Simulation summary

When LuTe3 in Cmcm is calculated with PBEsol with the coupling to phonons, the Sommerfeld coefficient γ is 2.64 mJ/(mol K²).

We ran r²SCAN on LiMg2Ir in Fm-3m and found that its share of sunlight that a flat surface absorbs is 33 %, its plasmonic quality −ε1/ε2 at 633 nm is 0.63, its reflectance at 633 nm is 67 %, its transmittance of daylight through a film 10 nm thick is 27 %, its contrast of the reflectance between polarisations at 633 nm is 0 points and its ratio of the second-greatest to the greatest of the three principal plasma energies is 1.

When Bi2InS4Cl in C2/m is calculated with optB86b-vdW, the density is 6.21 g/cm³ and the energy above competing phases is -21 meV/atom.

When Zr2B2Se in P63/mmc is calculated with r2SCAN+rVV10, the volume is 13.8 Å³ per atom.

We ran GGA-PBEsol on sodium azide (NaN3) in I4/mcm and found that its volume is 12.5 Å³ per atom.

We ran r²SCAN on A15 Nb3Ir and found that its volume is 17.1 Å³ per atom. Experiment gives it a volume of 16.92 Å³/atom (diffraction).

When SrTl3 in Pm-3m is calculated with PBEsol, quasi-harmonic to first order, the mean linear thermal expansion at 300 K by PBEsol is 32.8 10⁻⁶/K, the mean Grüneisen parameter at 300 K by PBEsol is 2.37 and the thermal pressure coefficient at 300 K by PBEsol is 3.39 MPa/K.

When RbCu4S3 in Cmcm is calculated with r2SCAN+rVV10, the calculated band gap is 0.00 eV.

When BaGa2PH2 in Cm is calculated with r²SCAN, the energy above competing phases is 62 meV/atom.

We ran r²SCAN on NiAuSn2 in P63/mmc and found that its volume is 19.9 Å³ per atom.

When Sr3O(O2)2 in Cm is calculated with r²SCAN, the formation energy is -2.29 eV per atom.

We ran HSE on Ba2CuSbF2 in R3m and found that its calculated least direct gap is 0.88 eV.

When Sc3AlN in Pm-3m is calculated with r2SCAN, Reuss's bound at 300 K, the Reuss bulk modulus at 300 K by r2SCAN is 111.6 GPa.

When Au3TlGe in P4mm is calculated with GGA-PBE, the net magnetic moment is 0.00 μB per atom.

When Cu2HgCdIn2 in Pmma is calculated with a learned potential, Reuss's bound at 300 K, on a structure that the potential relaxed and DFT didn't, the Reuss bulk modulus at 300 K by a learned potential is 64.8 GPa.

We ran DD-RSH-CAM with spin-orbit coupling on Sr3SbI3 in Pm-3m and found that its calculated excess of the least direct gap over the band gap by DD-RSH-CAM is 0.00 eV.